Computed values

DFT-PBEsol gives the (100) surface of FeIr2Rh in I4/mmm (5.7 Å film) a net spin moment of 0.78 μB/atom.
DFT (LDA) gives CoRhNi4Si6 in I4/mmm (remark: doubtful: it includes the strain energy of another functional's geometry) a ΔE_f of -0.45 eV atom⁻¹.
DFT-PBEsol gives an antimony-for-nitrogen substitution (next to 2 Ge and 1 Hf) in HfGeN₂O in Cm, no. 8 (site fraction 1/14) a cell parameter a of 11.57 angstrom, a lattice parameter b of 3.307 angstrom, a c of 5.339 angstrom, a mean dopant-site bond length (CN = 3) of 2.673 angstrom and a change in cell volume per atom of 2.652 %.
MS-PBEl gives SrNiAl₂ in R3m, no. 160 a DOS near E_F (about ±0.4 eV) of 0.561 states/eV per atom.
DFT-r2SCAN predicts that chalcostibite CuSbS2 in Pnma has a cell parameter a of 6.083 angstrom, a lattice parameter b of 3.792 angstrom and a c of 14.56 angstrom. Measurements on CuSbS2 (Pnma) find a = 6.018, b = 3.796, c = 14.495 Å (diffraction, on the paper's own axes).
PET-OMat-S (machine-learned potential) predicts that Hf₅Ti₃C₈ in C2/m, no. 12 (remark: doubtful: the cell and its end members may not have kept one structure) has a ΔH_mix relative to TiC (P63/mmc) and HfC (P63/mmc) of 36.63 meV per atom.
DFT-HSE06 gives a neutral manganese monovacancy in CrMn₂C in Cmcm, no. 63 (24 atoms/cell) a DOS near E_F (about ±0.4 eV) of 0.553 states/eV per atom.
DFT-r2SCAN predicts that the (100) surface of LaCoSi3 in I4mm (6.2 Å film) has a surface energy γ of 1.27 J/m^2.
DFT-HSE06 predicts that a (10-11)-oriented film of zirconium diboride (thickness ~13 Å, Ta replacing the outermost Zr atoms) has a DOS near E_F (about ±0.2 eV) of 0.120 states/eV per atom.
DFT-PBEsol predicts that the TaNb₂Co₉ (0001) surface in R-3m, no. 166 (18.5 Å slab) has a net spin moment of 0.25 μB/atom.
DFT-r2SCAN predicts that the CaMgPt₂Al (100) surface in I-4m2, no. 119 (8.2 Å slab) has a surface energy γ of 1.13 J/m^2.
MS2 gives the RbKNaSb (110) surface in F-43m, no. 216 (8.6 Å slab) a calculated band gap of 0.48 eV.
PBEsol+DMFT predicts that a sheet of VPtSe4 in C2/m (2 layers) has a calculated band gap of 0.00 eV.
DFT-HSE06 gives a cadmium-for-gallium substitution in BaPd₃Ga₂ in P6/mmm, no. 191 (site fraction 1/12) a substitutional energy of 0.73 eV.
r²SCAN+SOC predicts that Ca₃Pt₈In in Cm, no. 8 has a DOS near E_F (about ±0.4 eV) of 0.450 states/eV per atom.
DFT-r2SCAN predicts that a tin-for-platinum substitution in Cu3Au-type Pt₃In (site fraction 1/24) has a DOS near E_F (about ±0.4 eV) of 0.498 states/eV per atom.